GaB$_{3}$N$_{4}$ [Cm, monoclinic] by r²SCAN -> mean distance from Ga to its 4 nearest neighbours 1.832 Å, mean distance from B to its 4 nearest neighbours 1.629 Å
MgZrIrIn [F-43m, cubic], biaxially strained by +3% in the (001) plane, cell otherwise fixed by LDA -> energy relative to the unstrained cell 27.80 meV/atom, mean in-plane stress, positive in tension 8.146 GPa
B$_{4}$P$_{3}$Sb [P3m1, trigonal] by GGA-PBEsol -> volume 13.0 Å³/atom
Sc3YAl2N6 [P-3m1] by r²SCAN -> bulk modulus 216 GPa
tetragonal lead(II) titanate, [110], [001] shear strain component = +3% by N12-SX -> calculated smallest direct gap 4.220 eV
chalcopyrite CGSe, 4 GPa by r²SCAN -> lattice constant a 5.513 Å, lattice constant c 10.91 Å, density 5.830 g/cm³, mean distance to the nearest neighbour 2.372 Å, shortest distance from Ga to its first shell of neighbours 2.395 Å, longest distance from Ga to its first shell of neighbours 2.395 Å; vs experimental value: CuGaSe2 (I-42d) at ambient pressure: a = 5.618 Å; CuGaSe2 (chalcopyrite, I-42d) at ambient pressure: density 5.56 g/cm³
LaAt3 [Cmcm] by rVV10 -> volume 42.8 Å³/atom
Al3PAs2 [I-4m2], +2% biaxial strain in the (001) plane by GGA-PBEsol -> volume 22.5 Å³/atom
antiperovskite K$_{3}$OI by GGA-PBEsol -> volume 29.2 Å³/atom; vs experimental value: volume 29.49 Å³/atom (diffraction)
Mg$_{2}$Sc$_{2}$MoWO$_{8}$ [C2/m, monoclinic], 10 GPa by PET-OMat-S (machine-learned potential) (remark: not the ground state; doubtful: it relaxed to a cell whose proportions differ from the given one's by over 8%; without LO-TO splitting) -> top optical phonon 646 cm-1
In$_{2}$Al$_{2}$Sb$_{3}$As [P-4m2, tetragonal] by GGA-PBEsol -> mean electron mass 0.03 m_e
MoRu$_{3}$RhAl$_{3}$ [Amm2, orthorhombic] by OFR2 -> volume 13.6 Å³/atom